| Crystal | Space group | System | Theory | Remark | Result | expt. |
|---|---|---|---|---|---|---|
| CuPt-ordered In2PAs | R3m | - | PBEsol | - | cell parameter a 4.231 Å; c 20.74 Å | - |
| Si5CGe4 | No. 160 | - | PBEsol | - | average DOS within approximately ±0.2 eV of the Fermi level 0.091 states/eV per atom | - |
| ZrO2 | P42/nmc | (100) surface, 7.2 Å film | HSE06@PBE | - | calculated E_gap 5.42 eV | bulk ZrO2 (tetragonal, P42/nmc): band gap = 5.78 eV (direct) |
| ordered Cd0.75Zn0.25Se0.75Te0.25 | No. 156 | bismuth substitutional on tellurium (BiTe), sublattice concentration 1/4 | HSE06 | doubtful: the step to a band edge, which was taken from another method's bands, may not hold here | calculated maximum gap around the Fermi energy 0.481 eV | - |
| AlB2-type tantalum diboride | - | - | PBE | - | average DOS within approximately ±0.4 eV of the Fermi level 0.333 states/eV per atom | - |
| ordered Hg0.5Zn0.5S0.5Se0.5 | No. 156 | neutral native sulfur interstitial (S_i), 36 atoms per supercell | PBEsol | - | largest host-atom relaxation distance 1.106 Å | - |
| ordered Si0.5Ge0.5O2 | No. 119 | - | HSE06+D3(BJ) | doubtful: it includes the strain energy of another functional's geometry | enthalpy of mixing ΔH_mix from the Fd-3m end members SiO2 and GeO2 5.510 meV/atom | - |
| wurtzite InSb | P63mc | (10-10) surface, 12.1 Å film | MACE-MPA-0 (machine-learned potential) | - | E_surf 0.37 J m⁻² | - |
| Heusler MnRh2Sn | No. 225 | (1 1 0) facet, 6.6 Å slab | LDA | doubtful: it includes the strain energy of another functional's geometry | E_surf 1.80 J m⁻² | - |
| Al3Ga3As4P2 | No. 8 | - | PBEsol | - | average electron effective mass 0.14 m_0 | - |
| ordered Sn0.5Si0.5O2 | No. 20 | - | LDA | - | average electron effective mass 0.54 m_0 | - |
| CoFe | - | (110) slab, thickness ~12 Å, Pt replacing the outermost Fe atoms | LDA | - | mean distance to the closest neighbouring atom 2.365 Å; distance between the outermost atomic planes 10.31 Å; distance from a substituent to the closest unsubstituted atom of the slab 2.425 Å | - |
| ordered GaAs0.2Sb0.8 | No. 160 | - | PBE | doubtful | average DOS within approximately ±0.4 eV of the Fermi level 0.034 states/eV per atom | - |
| stishovite (silica) | - | (0 0 1) facet, 8.0 Å slab | PBE+D3(BJ) | - | ionization energy 6.68 eV | SiO2 (amorphous): ionisation energy = 9.4 eV |
| Mg5Al3 | C2 | - | PET-MAD-S 1.6 (machine-learned potential) | - | Hill-averaged shear modulus G_H 19.25 GPa; Young's modulus (Voigt–Reuss–Hill average) 51.25 GPa; VRH Poisson's ratio 0.331 | - |
| Li2BiNbO6 | No. 148 | (11-20) facet, 7.7 Å slab | HSE06@PBE | - | ionization energy 8.30 eV | - |
| ordered Ga0.5Al1.5O3 | No. 146 | silicon substitutional on aluminum (SiAl) (site 1 of 3), 8.33% Si substitution | PBE | - | cell parameter a 4.887 Å; c 13.28 Å; average distance from the impurity site to the 6 nearest atoms 1.826 Å; volume change per atom 0.879 % | - |
| BiSbS3 | No. 8 | freestanding sheet, 1L | PBE+D3(BJ) | doubtful | ionization energy 6.24 eV | - |
| TiAu2 | No. 139 | (0 0 1) facet, 4.2 Å slab | WC | - | net spin moment 0.15 μB/atom | - |
| InN (indium nitride) | - | - | PBE | doubtful | C44 45.01 GPa; VRH Poisson's ratio 0.317; speed of sound (longitudinal, polycrystalline) 5.337 km/s; v_t (polycrystal) 2.765 km/s; Debye temperature from elastic wave velocities 365.2 K | Debye temperature = 660 K (calorimetric, fit over narrow temperature range, heat capacity Debye fit); InN (P63mc): C44 = 55 GPa (film, grazing-incidence inelastic x-ray scattering) |
| bismuth-I | - | neutral interstitial hydrogen atom (H_i), 32-atom host supercell, chemical potentials taken from the elemental phases | LDA | doubtful: it includes the strain energy of another functional's geometry | E_f 0.63 eV | - |
| ordered W0.5Mo0.5Te2 | No. 12 | - | PET-OMat-S+D3(BJ) (machine-learned potential) | without LO-TO splitting | top zone-centre optical mode 278 cm⁻¹ | - |
| TiSnSe4 | No. 12 | freestanding sheet, 3 monolayers | r2SCAN+rVV10 | - | calculated E_gap 0.00 eV | - |
| ZnSiN2 | R3m | (11-20) surface, 7.6 Å film | HSE06@PBE | - | conduction band minimum below the vacuum level 4.02 eV | - |